Cs2Ta2Te3S3 in Amm2 by r2SCAN+rVV10 -> net magnetic moment μ 0.0 Bohr magnetons per atom
monoclinic dysprosium(III) oxide in C2/m, (40-1) surface plane by r2SCAN -> γ_surf 1.2 J/m2
Al2RhLi in Cmcm, (110) surface plane by r2SCAN -> γ_surf 1.2 J/m2
RhNiEr2As2 in P-6m2 by r2SCAN+rVV10 (remark: 4f levels left out) -> calculated VBM–CBM gap 0.0 eV
Pt3Ni2 in R-3m, (0001) surface plane, slab: large by r2SCAN -> energy of fluorine adsorption with the regularized-restored SCAN (r²SCAN) functional 0.87 eV
ordered K0.5Na0.5NbO3 in Amm2 by r2SCAN -> bulk modulus 139 GPa; vs measured: K0.5Na0.5NbO3 (alloy, Amm2): bulk modulus = 120.3 GPa (98% dense, resonant ultrasound spectroscopy)
MgScHfN3 in P3112 by HSE06 -> calculated VBM–CBM gap 1.6 eV
wolframite-type MnMoO4 in P2/c by r2SCAN+U -> ρ 5.20 g/cc, energy relative to competing phases -78 meV/atom; vs measured: MnMoO4 (α, C2/m): density = 4.05 g/cm³ (297 K, pycnometry)
AlTcTi2 in P4/mmm, (103) surface plane by r2SCAN -> γ_surf 2.4 J/m2
Hf2Ba4C2O7 in Pmma by r2SCAN -> volume per atom 18 Å³/atom
FeSi-type osmium monosilicide by r2SCANh -> calculated VBM–CBM gap 1.1 eV; vs measured: band gap = 0.34 eV (direct)
CdMg2As2 in Pmma by r2SCANh -> calculated VBM–CBM gap 1.4 eV
Nb2TiO6 in P42/mnm, (100) surface plane by r2SCAN -> non-dissociative NH3 adsorption energy with the r2SCAN functional -1.32 eV
SnPbCa2Si2O10 in P-1 by B3LYP -> calculated minimum direct band gap 4.22 eV, ρ 4.98 g/cc, energy relative to competing phases 33 meV/atom
Ir2CsB2 in P4/mmm by r2SCAN+rVV10 -> net magnetic moment μ 0.0 Bohr magnetons per atom
Zr4C3S in P63/mmc by r2SCAN -> volume per atom 14 Å³/atom
Al5GeP4 in R3m by r2SCAN -> volume per atom 21 Å³/atom
Si6B15N14 in P-3 by r2SCAN -> ρ 2.02 g/cc, energy relative to competing phases 96 meV/atom, cohesive energy 6.38 eV/atom
LiTeOF5 in P1 by r2SCAN -> ΔH_f -2.2 eV/atom
Si5B11C5P11 in Pmm2 by TASK -> calculated min. direct gap minus E_g (TASK mGGA) 0.12 eV
Hf2ON2 in Ibca, (111) surface plane by r2SCAN -> ionization energy 5.2 eV
MoBe2 in Fd-3m, (111) surface by PBEsol -> γ_surf 3.1 J/m2
Ti4Sb7Se17 in P1 by r2SCAN+D4 -> ρ 5.05 g/cc, energy relative to competing phases 61 meV/atom, DOS at E_F 0.25 per eV per atom
Mg4W3O14 in C2/c by r2SCAN+U -> ρ 6.19 g/cc, energy relative to competing phases 102 meV/atom